DFT-PBEsol gives GaPd₅ [P-62m, no. 189] a G_H of 44.61 GPa, an E_Hill of 124.3 GPa, a single-crystal elastic constant C11 of 264.4 GPa, a single-crystal elastic constant C12 of 176.8 GPa, a single-crystal elastic constant C13 of 144.5 GPa and a single-crystal elastic constant C33 of 289.5 GPa.

r2SCAN+rVV10 gives FePt [Pmma] a formation energy per atom of -0.28 eV atom⁻¹. In the lab, FePt (P4/mmm) shows a formation enthalpy of -45.9 kJ/mol, or -0.238 eV per atom (give or take 0.02).

SCAN predicts that Al₃Ga₂Sb₃As₂ [Imm2, no. 44] has a calculated lowest direct bandgap of 0.882 eV.

DFT-HSE06 predicts that MnIr3Al2 [P-3m1] has a net magnetic moment μ of 0.75 Bohr magnetons per atom.

SevenNet-l3i5 (machine-learned potential) gives Mo₂TiSiC₄ [P3m1, no. 156] (remark: doubtful: it relaxed to a cell whose proportions differ from the given one's by over 8%) a formation energy per atom of 0.10 eV atom⁻¹.

DFT-PBEsol predicts that Sn₂ZnMg₃O₈ [R-3m, no. 166] (remark: doubtful) has a static dielectric constant κ of 11.1.

DFT-PBEsol predicts that Y₂C₃N₆ [C2/m, no. 12] has a formation energy per atom of -0.84 eV atom⁻¹.

DFT-HSE06 gives SnSi₃O₈ [P2/m, no. 10] a calculated bandgap of 5.07 eV.

PBEsol+D3 gives LiCsTeCl₆ [P312, no. 149] a formation energy per atom of -1.45 eV atom⁻¹.

DFT-r2SCAN gives In5N3P2 [R-3m] (remark: without LO-TO splitting) a highest Γ-point phonon frequency of 451 cm-1.

MACE-MPA-0 (machine-learned potential) gives Co₃TiSc₂ [P2/m, no. 10] a mean atomic volume of 14.5 Å^3/atom.

MACE-MPA-0 (machine-learned potential) gives Zr₄AsN₂S [P-6m2, no. 187] a single-crystal elastic constant C44 of 100.1 GPa, a Voigt-Reuss-Hill Poisson ratio ν_VRH of 0.268, a longitudinal wave velocity of the polycrystalline aggregate of 6.267 km/s, a polycrystalline transverse sound velocity of 3.530 km/s and an elastic Debye temperature θ_D of 466.9 K.

DFT-r2SCAN predicts that FrBiBr6 [R-3] has a calculated lowest direct bandgap of 0.504 eV.

vdW-DF-C09 gives VTiS₂Te₂ [P-6m2, no. 187] a net magnetic moment μ of 0.14 Bohr magnetons per atom.

PET-OMat-S (machine-learned potential) predicts that Sn₂Au [Pnnm, no. 58] ((010) in-plane biaxial strain of +1.5%) (remark: doubtful: it relaxed to a cell whose proportions differ from the given one's by over 8%; without LO-TO splitting) has a highest Γ-point phonon frequency of 142 cm-1.

PET-MAD-S 1.6 (machine-learned potential) gives Cs2NaCdF6 [Fm-3m] (+2.4% biaxial strain in the (001) plane) a strain energy of 3.464 meV atom⁻¹ and a mean in-plane stress (negative in compression) of 1.322 GPa.

r2SCAN+D3(BJ)-ATM predicts that HfSe₂I₂ [C2/m, no. 12] has a mean atomic volume of 32.7 Å^3/atom.

DFT-HSE06 gives NiNbGe [P6₃mc, no. 186] (using the ZrNiGe cell parameters) a near-Fermi-level density of states (DOS, window half-width ≈ 0.2 eV) of 0.308 states/eV per atom.

DFT-r2SCAN gives SnAg₂STeSe [Cc, no. 9] a maximum phonon frequency at Γ (simulation cell) of 286.2 cm-1 and a mixing enthalpy with respect to Cmc21 Ag₂SnSSe₂ and Cmc21 Ag₂SnSTe₂ of 1.789 meV atom⁻¹.

PET-MAD-S 1.6 (machine-learned potential) gives Mo₄Al [I4/m, no. 87] a min. optical phonon freq. at Γ (imag. as negative) of 163.6 cm-1.

HSE06+D3(BJ) gives H₂InCl₅ [P1, no. 1] a mean atomic volume of 24.3 Å^3/atom.

mBEEF gives Sc₂CdO [R3m, no. 160] a calculated bandgap of 0.00 eV.

r2SCAN+D4 predicts that Ba2HgO2Br2 [C2/m] (+2.4% uniaxial strain along [001], other dimensions held) has a strain energy of 2.718 meV atom⁻¹ and a uniaxial stress (tension positive) of 1.338 GPa.

PET-OMAD-S (machine-learned potential) predicts that CuMgAgS₂ [Pccm, no. 49] (under 1.5 GPa pressure) (remark: without LO-TO splitting) has a highest Γ-point phonon frequency of 389 cm-1.